Simulation summary

the Zr-Co-Zn compound ZrCoZn (space group Cmcm) (uniaxially strained by +0.8% along [001]) was studied in PBEsol (remark: without LO-TO splitting), where its highest zone-center phonon frequency equals 260 cm-1.

Within MACE-MPA-0 (machine-learned potential), the Ni-Ag-Sn compound NiAg$_4$Sn (space group C2/m) (remark: doubtful: it relaxed to a cell whose proportions differ from the given one's by over 8%; without LO-TO splitting) is found to have a highest zone-center phonon frequency of 160 cm-1.

Within PET-OMat-S (machine-learned potential), potassium yttrium indium bromide (KYIn$_2$Br$_6$) (space group R3) (remark: without LO-TO splitting) is found to have a highest zone-center phonon frequency of 171 cm-1.

the Hf-Nb-Fe compound HfNbFe (space group Imma) was studied in r²SCAN (remark: without LO-TO splitting), where its highest zone-center phonon frequency equals 310 cm-1.

Within r²SCAN, bismuth zirconium oxide (Bi$_2$ZrO$_5$) (space group Cmc2$_1$) (remark: without LO-TO splitting) is found to have a highest zone-center phonon frequency of 802 cm-1.

In the lab, CdTe (F-43m) shows a highest zone-centre phonon of 141 cm⁻¹ (Raman scattering). Within LDA, zinc-blende CdTe (space group F-43m) (remark: without LO-TO splitting) is found to have a highest zone-center phonon frequency of 150 cm-1.

Within PET-OMat-S (machine-learned potential), the Ti-Au-Ag compound Ti$_2$Au$_3$Ag (space group P4mm) (remark: without LO-TO splitting) is found to have a highest zone-center phonon frequency of 237 cm-1.

Ge$_2$O$_7$Y$_2$ (space group C2/m) was studied in PBEsol (remark: without LO-TO splitting), where its highest zone-center phonon frequency equals 933 cm-1.

CdPb4SSe4 (space group I-4m2) was studied in PET-OMAD-S (machine-learned potential) (remark: without LO-TO splitting), where its highest zone-center phonon frequency equals 224 cm-1.

Within MACE-MPA-0 (machine-learned potential), the Ti-Nb-Al compound TiNb$_2$Al (space group P4$_2$/mmc) (remark: without LO-TO splitting) is found to have a highest zone-center phonon frequency of 278 cm-1.

gold copper aluminum telluride (AuCuAl$_2$Te$_4$) (space group I-42m) was studied in PBEsol (remark: without LO-TO splitting), where its highest zone-center phonon frequency equals 332 cm-1.

Within HSE06, lithium silver titanium sulfide (Li$_2$Ag$_2$TiS$_4$) (space group C222) (remark: without LO-TO splitting) is found to have a highest zone-center phonon frequency of 435 cm-1.

Zr4SnC2Se (space group P-6m2) was studied in MACE-MPA-0 (machine-learned potential) (remark: without LO-TO splitting), where its highest zone-center phonon frequency equals 467 cm-1.

NiSiS3 (space group C2/m) was studied in rVV10 (remark: without LO-TO splitting), where its highest zone-center phonon frequency equals 554 cm-1.

InGa2BAs4 (space group R3m) (-2.4% biaxial strain in the (0001) plane, other dimensions held) was studied in PBEsol (remark: without LO-TO splitting), where its highest zone-center phonon frequency equals 629 cm-1.

Within PBEsol, nickel indium telluride (Ni$_3$In$_2$Te$_2$) (space group R-3m) (remark: without LO-TO splitting) is found to have a highest zone-center phonon frequency of 300 cm-1.

Measurements on MgO (Fm-3m) find a highest zone-centre phonon of 396.5 cm⁻¹ (rocksalt, single crystal, 295 K, infrared reflectance). Within LDA, periclase (MgO) (remark: without LO-TO splitting) is found to have a highest zone-center phonon frequency of 416 cm-1.

Ge$_2$SiSn$_5$ (space group Cmm2) (biaxial ε$_∥$ = +1.5%, (001) plane) was studied in r²SCAN (remark: without LO-TO splitting), where its highest zone-center phonon frequency equals 334 cm-1.

Pb2ZnSnSe4 (space group R-3m) was studied in PBEsol (remark: without LO-TO splitting), where its highest zone-center phonon frequency equals 160 cm-1.

Within PBEsol, the Ti-Ag compound TiAg$_3$ (space group P6$_3$/mmc) (biaxial ε$_∥$ = +2%, (0001) plane) (remark: without LO-TO splitting) is found to have a highest zone-center phonon frequency of 209 cm-1.

Within HSE06, B$_4$NPSb$_2$ (space group R3m) (remark: without LO-TO splitting) is found to have a highest zone-center phonon frequency of 989 cm-1.

Within PBEsol, Cd2Sn2As2BiSb (space group C2) (remark: without LO-TO splitting) is found to have a highest zone-center phonon frequency of 200 cm-1.

Within MACE-MPA-0 (machine-learned potential), K2GeH6 (space group Fm-3m) (on the lattice of K2SiH6) (remark: without LO-TO splitting) is found to have a highest zone-center phonon frequency of 1568 cm-1.

Within HSE06, titanium iron hydride (Ti$_2$FeH$_2$) (space group I4/mmm) (remark: without LO-TO splitting) is found to have a highest zone-center phonon frequency of 1323 cm-1.

Mg3CdHg2S6 (space group C2/m) was studied in PBEsol (remark: without LO-TO splitting), where its highest zone-center phonon frequency equals 402 cm-1.

SrTl2P2 (space group P63/mmc) was studied in PET-OMAD-S (machine-learned potential) (remark: without LO-TO splitting), where its highest zone-center phonon frequency equals 251 cm-1.

GeSi$_5$Sn$_4$ (space group I-4m2) (at 8 gigapascals) was studied in PBEsol (remark: without LO-TO splitting), where its highest zone-center phonon frequency equals 394 cm-1.

Within PBEsol, platinum selenide (PtSe$_2$) (space group Fd-3m) (remark: without LO-TO splitting) is found to have a highest zone-center phonon frequency of 225 cm-1.

Within PBEsol, Ge$_4$SiSn$_3$ (space group Cm) (uniaxially strained by +3% along [001]) (remark: without LO-TO splitting) is found to have a highest zone-center phonon frequency of 327 cm-1.

Within r²SCAN, lutetium aluminum niobium oxide (LuAlNb$_2$O$_8$) (space group Cm) (remark: without LO-TO splitting) is found to have a highest zone-center phonon frequency of 912 cm-1.

Within HSE06, Fr2ZnF5 (space group P4/mmm) (+1% uniaxial strain along [110]) (remark: without LO-TO splitting) is found to have a highest zone-center phonon frequency of 469 cm-1.

Measurements on BiTe (P-3m1) find a highest zone-centre phonon of 128 cm⁻¹ (film, Raman at room temperature). Within HSE06, bismuth telluride (BiTe) (space group Fm-3m) (constrained to the InTe lattice) (remark: without LO-TO splitting) is found to have a highest zone-center phonon frequency of 123 cm-1.